ZrCl4 (P-1)
functional: rev-vdW-DF2
remark: doubtful: it relaxed to a cell whose proportions differ from the given one's by over 8%
calculated max. energy gap near EF: 3.474 eV
calculated E_LUMO − E_HOMO: 3.474 eV

Y2Zr2O7 (Fd-3m)
functional: rev-vdW-DF2
calculated max. energy gap near EF: 2.876 eV
calculated E_LUMO − E_HOMO: 2.876 eV

ordered Sn0.5Ge0.5O2 (Cmmm)
functional: B3LYP
calculated max. energy gap near EF: 3.159 eV
calculated E_LUMO − E_HOMO: 3.159 eV

ordered Mg0.5Zn0.5O (P4/mmm), (001) biaxial strain, ε∥ = +3%
functional: HSE06@PBE
calculated max. energy gap near EF: 2.932 eV
calculated E_LUMO − E_HOMO: 2.932 eV
lab value: Mg0.5Zn0.5O (alloy): band gap = 4.5 eV (film, metastable solid solution)

sulvanite-type Cu3TaS4 (P-43m), Zn substituting for Cu, doped with 8.33% zinc
functional: LAK
calculated max. energy gap near EF: 2.079 eV
calculated E_LUMO − E_HOMO: 0.000 eV
lab value: undoped Cu3TaS4 (P-43m): band gap = 2.83 eV (powder, optical spectroscopy)

WSeS, As substituting for Se in a sheet, 14.3% As
functional: DFT (PBEsol)
calculated max. energy gap near EF: 1.700 eV
calculated E_LUMO − E_HOMO: 0.000 eV

ZrGe3Si2N8 (R-3m)
functional: DFT (PBE)
calculated max. energy gap near EF: 1.230 eV
calculated E_LUMO − E_HOMO: 1.230 eV

Li4OI2, neutral Li monovacancy (9-fold site) in a sheet, 28-atom simulation cell
functional: DFT-LDA
remark: doubtful: the moment doesn't fit the electron count, so bands are partly filled on this k-mesh
calculated max. energy gap near EF: 4.341 eV
calculated E_LUMO − E_HOMO: 0.000 eV

Cd5ZnS3Se3 (P3m1)
functional: r²SCAN+D4
calculated max. energy gap near EF: 1.124 eV
calculated E_LUMO − E_HOMO: 1.124 eV

Ga6Al2TeSe7 (P3m1)
functional: PBE+rVV10L
calculated max. energy gap near EF: 0.459 eV
calculated E_LUMO − E_HOMO: 0.459 eV

Al5BP6 (Cm)
functional: SCAN
calculated max. energy gap near EF: 1.549 eV
calculated E_LUMO − E_HOMO: 1.549 eV

In2Ga6Se5S3 (P3m1)
functional: PBEsol+D3
calculated max. energy gap near EF: 0.743 eV
calculated E_LUMO − E_HOMO: 0.743 eV